r²SCAN gives tetragonal VNi2Al5 intermetallic in I4/mmm a unscreened plasma energy of free electrons of 3.88 eV, a least unscreened plasma energy over polarisations of 2.90 eV, a lowest plasmon of 17.83 eV, a sunlight absorbed by an opaque piece of 46 %, a daylight through a 10 nm film of 19 % and a width of hyperbolic range of 0.00 eV.
r²SCAN predicts that monoclinic PtAl intermetallic in C2/m has a volume of 15 Å³/atom.
r2SCAN+U gives tetragonal radium lanthanum manganese oxide (RaLa2Mn2O7) in I4/mmm a wavelength (dip in reflectance) of 500 nm and a reflectance (dip in reflectance) of 8 %.
r2SCAN+rVV10 predicts that trigonal KLi2AcBi2 intermetallic in P-3m1 has an energy of formation of -0.8 eV/atom.
r2SCAN+U+rVV10 predicts that monoclinic C6H10CoN2O8 in C2/c has a volume of 9 Å³/atom. Experimentally, it has a volume of 9.51 Å³/atom (100 K, diffraction).
r²SCAN predicts that orthorhombic LaNi intermetallic in Cmcm (remark: metallic, and in good metals electrons carry most of the heat) has an electronic thermal conductivity by Wiedemann Franz at 300 K of 17 W/(m K), a bulk over shear modulus of 4.11, a longitudinal sound speed of 3.13 km/s, a transverse sound speed of 1.34 km/s, a mean sound speed of 1.52 km/s, a Debye temperature of 160 K and a minimum lattice thermal conductivity of 0.40 W/(m K). In the lab, LaNi (Cmcm) shows a Debye temperature of 166 K (CrB type, from Bloch-Grüneisen fit to resistivity, Bloch-Grüneisen resistivity fit).
r²SCAN predicts that HfZrAl6 in I4mm has an electrons per atom (filled shells, Hf 5d) of 3.6, a band centre from the Fermi level (filled shells, Hf 5d) of -2.55 eV, an electrons per atom (filled shells, Zr 4d) of 3.6, a band centre from the Fermi level (filled shells, Zr 4d) of -2.39 eV, an electrons per atom (filled shells, Al 3p) of 2.1 and a band centre from the Fermi level (filled shells, Al 3p) of -3.78 eV.
r²SCAN predicts that hexagonal manganese platinum silicide (MnPtSi) in P-6m2 has a reflectance (450 nm) of 48 %, a reflectance (550 nm) of 49 %, a reflectance (633 nm) of 48 % and a reflectance (650 nm) of 47 %.
r2SCAN+rVV10 predicts that Rb2AgYbCl6 in Fm-3m has a net moment of 0.0 μB/atom.
r²SCAN predicts that tetragonal MnCoAl2 intermetallic in P4/mmm has an interband ε2 (0.5 eV) of 7.9, an interband ε2 (0.75 eV) of 9.6, an interband ε2 (1 eV) of 15, an interband ε2 (1.25 eV) of 19, an interband ε2 (1.5 eV) of 19 and an interband ε2 (2 eV) of 18.
r2SCAN+U predicts that cubic indium chromium fluoride (In3CrF6) in Fm-3m has a net moment of 0.0 μB/atom.
r²SCAN gives monoclinic Co2SbTe3 in Pm an electrons per atom (filled shells, Co 3d) of 8.0, a band centre from the Fermi level (filled shells, Co 3d) of -1.99 eV, an electrons per atom (filled shells, Sb 5s) of 1.8, a band centre from the Fermi level (filled shells, Sb 5s) of -9.44 eV, an electrons per atom (filled shells, Sb 5p) of 3.3 and a band centre from the Fermi level (filled shells, Sb 5p) of -3.42 eV.
r²SCAN predicts that monoclinic sodium copper uranium selenide (Na2Cu2USe4) in C2/m has an energy above hull of 3 meV/atom, a cohesive energy of 3.94 eV/atom and a density of 5.95 g/cm³.
r²SCAN predicts that monoclinic MnHC2O3 in P2_1/c has a mean field temperature of 47 K, a Curie Weiss temperature of -68 K, a magnon bandwidth of 5.7 meV and a fastest magnon speed of 1.2 km/s.
r²SCAN predicts that V4GaSn in P4/mmm has a states at Fermi level with spin-orbit coupling of 0.81 per eV per atom.
HSE predicts that cubic sodium barium copper hydride (NaBa2CuH6) in Fm-3m has a calculated band gap of 1.7 eV.
r²SCAN predicts that orthorhombic Hf3Pd4Zn4 intermetallic in Immm has a permittivity at 633 nm (ε1) of -6.0 and a permittivity at 633 nm (ε2) of 16.
HSE gives monoclinic cesium potassium thallium chloride (CsK2TlCl4) in P2/m a calculated band gap of 5.0 eV.
r²SCAN predicts that monoclinic yttrium tin germanide (Y4Sn2Ge) in C2/m has a mean Bader basin volume (Y) of 18.9 Å³, a mean Bader basin volume (Sn) of 41.3 Å³ and a mean Bader basin volume (Ge) of 36.0 Å³.
r²SCAN gives Ba2Pd3CuSn4 in P-4m2 a reflectance (450 nm) of 35 %, a reflectance (550 nm) of 61 %, a reflectance (633 nm) of 64 % and a reflectance (650 nm) of 65 %.
r²SCAN gives orthorhombic strontium hafnium titanium oxide (Sr4HfTi3O12) in Cmmm an electron mass (along a) of 0.47 m_e and an electron mass (along c) of 0.49 m_e.
r2SCAN shifted to the HSE06 gap+SOC predicts that hexagonal FI2La in P6_3/mmc has a refractive index at long wavelengths of 2.08, an electronic permittivity of 4.34, a refractive index at 589 nm of 2.16, a birefringence at long wavelengths of 0.060, a birefringence at 589 nm of 0.068 and a Abbe number of 18.
r2SCAN+rVV10 predicts that PaSe2BrCl in P-1 has a magnetisation of 0.077 T.
r²SCAN gives monoclinic B10Cs2K2O17 in C2/c a mean Bader basin volume (Cs) of 37.5 Å³, a mean Bader basin volume (K) of 19.6 Å³, a mean Bader basin volume (B) of 1.5 Å³ and a mean Bader basin volume (O) of 16.3 Å³.